orthorhombic RhNaCsH5 [No. 28] by r2SCAN -> cell volume per atom 14.7 Å³/atom
monoclinic HfSc2Se4 [No. 12] by r2SCAN+rVV10 -> cell volume per atom 22.6 Å³/atom
tetragonal TiCu2Tl2S4 [No. 132] by r2SCAN -> cell volume per atom 22.2 Å³/atom
orthorhombic Bi3Ni3Ti2Na [No. 44] by r2SCAN -> cell volume per atom 19.0 Å³/atom
cubic ThLa3 [No. 221] by PBEsol -> cell volume per atom 32.3 Å³/atom
hexagonal PdTh2Si3 [No. 191] by r2SCAN -> cell volume per atom 20.9 Å³/atom
tetragonal PtSrGe3 [No. 107] by r2SCAN -> cell volume per atom 20.6 Å³/atom
rhombohedral Bi2SI [No. 166] by r2SCAN+rVV10 -> cell volume per atom 34.1 Å³/atom
trigonal Cs3NO3I2 [No. 150] by r2SCAN+rVV10 -> cell volume per atom 32.0 Å³/atom
triclinic CdNa7BC57 [No. 1] by r2SCAN -> cell volume per atom 11.2 Å³/atom
KNaAsP2 [Fmmm] by r2SCAN+rVV10 -> cell volume per atom 24.8 Å³/atom
cubic Bi4PbHg3 [No. 229] by PBE -> cell volume per atom 29.2 Å³/atom
tetragonal ZrThF8 [No. 81] by r2SCAN -> cell volume per atom 12.5 Å³/atom
hexagonal HgAgY [No. 187] by r2SCAN+rVV10 -> cell volume per atom 22.3 Å³/atom
cubic IrSrSb [No. 198] by r2SCAN -> cell volume per atom 27.4 Å³/atom
PbWO4 [P2/c] by HSE06 -> cell volume per atom 15.5 Å³/atom; vs experiment: PbWO4 (I41/a): volume 14.81 Å³/atom (290 K, diffraction)
orthorhombic ZrHf2N [No. 65] by r2SCAN -> cell volume per atom 17.6 Å³/atom
LiBaBr3 [Cmcm] by r2SCAN -> cell volume per atom 29.2 Å³/atom
triclinic HfLuO3F [No. 2] by r2SCAN -> cell volume per atom 12.3 Å³/atom
rhombohedral GaGeTe [No. 166] by r2SCAN+D4 -> cell volume per atom 27.8 Å³/atom
ThOs3C [Pm-3m] by r2SCAN -> cell volume per atom 15.3 Å³/atom
Cs3K2ThP3 [C2/m] by r2SCAN+rVV10 -> cell volume per atom 38.4 Å³/atom
orthorhombic PbRbCl3 [No. 63] by r2SCAN+rVV10 -> cell volume per atom 31.0 Å³/atom
tetragonal PaLuO4 [No. 123] by r2SCAN -> cell volume per atom 12.5 Å³/atom